{"formula": "C40 NbSi₂", "xc": "LDA", "formation energy [eV per atom]": -0.6, "measured": "formation enthalpy = -32.1 kcal/mol (298 K)"}
{"formula": "AuCsSe₂Zn", "sg": "Cmme", "xc": "HSE06", "calculated band gap [eV]": 2.7}
{"formula": "Al₄Co₅NiTa₂", "sg": "I4/mmm", "xc": "r²SCAN", "bulk modulus [GPa]": 210}
{"formula": "FeNi₄Pt", "sg": "C2/m", "case": "shear strain of +3.6% between the [001] and [010] directions", "xc": "r²SCAN", "density of states within about 0.2 eV of the Fermi level [states/eV per atom]": 0.642, "spin polarisation near the Fermi level [%]": -55.91, "largest spin moment on one atom [μB]": 3.146}
{"formula": "Bi2SO5", "sg": "P1", "case": "at 5 GPa", "xc": "r²SCAN", "hole mass (harmonic mean over directions) [m_e]": 1.521}
{"formula": "CdMnOS", "sg": "Pmmn", "case": "AFM ↑↑↓↓", "xc": "HSE06", "largest spin moment on one atom [μB]": 4.277}
{"formula": "Sc3PbO", "sg": "Pm-3m", "xc": "HSE06", "calculated band gap [eV]": 0.0}
{"formula": "Ti2WFe3", "sg": "P4/mmm", "xc": "vdW-DF-cx", "magnetic moment [μB per atom]": 0.3}
{"formula": "FeGa₂S₄", "sg": "P-3m1", "case": "ferromagnetically ordered", "xc": "rev-vdW-DF2", "lattice constant a [Å]": 3.625, "lattice constant c [Å]": 12.22, "density [g/cm³]": 3.862, "mean distance to the nearest neighbour [Å]": 2.287, "measured": "FeGa2S4 (P-3m1): a = 3.654, c = 12.056 Å (diffraction)"}
{"formula": "Ge₂Si", "sg": "I4/mmm", "case": "starting prototype: MoSi₂", "xc": "r²SCAN", "density [g/cm³]": 5.072, "mean distance to the nearest neighbour [Å]": 2.686, "lattice constant a [Å]": 3.232, "lattice constant c [Å]": 10.86, "shortest distance from Si to another atom [Å]": 2.686}
{"formula": "AsKSn", "sg": "P6₃mc", "case": "cell parameters taken from KSnSb", "xc": "LDA", "calculated band gap [eV]": 0.2, "measured": "unstrained AsKSn (P63mc): band gap = 0.65 eV (powder, diffuse reflectance)"}
{"formula": "AgCuSe₄Y₂", "sg": "Pm", "case": "biaxial ε∥ = +2.4%, (001) plane", "xc": "PBEsol", "volume [Å³ per atom]": 24}